DFT results

WC gives TiTa₃C₂P₂ (P3m1, no. 156) a V/N of 13.1 Å³/atom.

r2SCAN+rVV10 gives TiMn₂Ga (Fm-3m, no. 225) (remark: doubtful) a V/N of 14.0 Å³/atom.

BEEF-vdW gives ZrSn₂S₅Se (P3m1, no. 156) (remark: doubtful: it relaxed to a cell whose proportions differ from the given one's by over 8%) a V/N of 25.8 Å³/atom.

PET-OMat-S+D3(BJ) (machine-learned potential) gives ZrVI₆ (P-31m, no. 162) (remark: not the ground state) a V/N of 35.8 Å³/atom.

DFT-LDA predicts that AlP (P4₂/mnm, no. 136) ((100) plane strained biaxially by +3%) has a V/N of 21.4 Å³/atom.

HSE06 hybrid DFT gives Na₃In₃SeS₅ (P31m, no. 157) (external pressure of 0.5 GPa) a V/N of 21.5 Å³/atom.

BEEF-vdW predicts that Ta₄NiCo (I422, no. 97) (+1.5% uniaxial strain parallel to [001]) has a V/N of 15.8 Å³/atom.

SevenNet-l3i5 (machine-learned potential) gives W6MoRh (Cmmm) a V/N of 16.0 Å³/atom.

r2SCAN meta-GGA gives ordered Ge₀.₅Si₂.₅N₄ (F-43m, no. 216) a V/N of 8.5 Å³/atom.

OFR2 gives Ca₂AuSn (P4/mmm, no. 123) a V/N of 25.0 Å³/atom.

HSE06 hybrid DFT gives Nb₂Ru (P-3m1, no. 164) a V/N of 16.1 Å³/atom.

vdW-DF3-opt2 predicts that Sr₄SiGeO₈ (F222, no. 22) has a V/N of 15.5 Å³/atom.

DFT-LDA gives CdCo₃Al₂ (P4/mmm, no. 123) a V/N of 11.9 Å³/atom.

PET-OMat-S (machine-learned potential) predicts that ordered CdS₀.₂₅Se₀.₇₅ (R3m, no. 160) ((0001) plane strained biaxially by -1%) has a V/N of 28.6 Å³/atom.

vdW-DF-cx gives IrSnSe₄ (C2/m, no. 12) ((100) plane strained biaxially by -1.6%) a V/N of 22.9 Å³/atom.

rMS-RPBEl predicts that CuAl₂Se₄ (I-42m, no. 121) has a V/N of 24.2 Å³/atom.

HSE06 hybrid DFT predicts that AgGa₃As₂Se₂ (P-4m2, no. 115) ((110) plane strained biaxially by +2.4%) has a V/N of 24.6 Å³/atom.

GGA-PBEsol predicts that Nb₂Mo₂CN₂ (Imm2, no. 44) has a V/N of 11.3 Å³/atom.

MACE-MPA-0 (machine-learned potential) gives BaBO₃ (P1, no. 1) (external pressure of 4.5 GPa) a V/N of 14.8 Å³/atom.

LAK gives ordered VW₀.₅Mo₀.₅ (Fm-3m, no. 225) a V/N of 14.9 Å³/atom.

SevenNet-l3i5 (machine-learned potential) predicts that cubic antiperovskite Mg₃NAs (external pressure of 5 GPa) has a V/N of 14.5 Å³/atom.

r2SCAN meta-GGA gives α-Sr₂CrO₄ (I4/mmm, no. 139) a V/N of 12.9 Å³/atom. Measurements on Sr2CrO4 (Pna21) find a volume of 14.80 Å³/atom (diffraction).

GGA-PBEsol predicts that LiGaI₄ (I-4, no. 82) (remark: doubtful: it relaxed to a cell whose proportions differ from the given one's by over 8%) has a V/N of 38.9 Å³/atom.

GGA-PBEsol gives Ca3PbGa4O10 (P1) a V/N of 12.4 Å³/atom.

PET-OMat-S (machine-learned potential) gives SrIn₂P₂ (P6₃/mmc, no. 194) a V/N of 26.9 Å³/atom. When it is measured, the volume is 25.86 Å³/atom (90 K, diffraction).

DFT-LDA gives Sc₄AgAl₃ (I4/mmm, no. 139) a V/N of 18.5 Å³/atom.

TM gives HfIn2 (P4/mmm) a V/N of 22.7 Å³/atom.

r2SCAN-L predicts that InAl₃P₂As₂ (R3m, no. 160) has a V/N of 22.9 Å³/atom.

r2SCAN+D3(BJ)-ATM predicts that ordered Cd₀.₅Hg₀.₅S (R3m, no. 160) (external pressure of 6 GPa) has a V/N of 23.4 Å³/atom.

mBEEF predicts that PbMgSnSe₃ (Imm2, no. 44) has a V/N of 26.0 Å³/atom.

GGA-PBEsol gives BeO (I4/m, no. 87) a V/N of 8.0 Å³/atom. Experimentally, BeO (P63mc) has a volume of 6.90 Å³/atom (diffraction).

r2SCAN meta-GGA predicts that Ba2SrCaS4 (P2/m) (+0.75% uniaxial strain along [100]) has a V/N of 29.2 Å³/atom.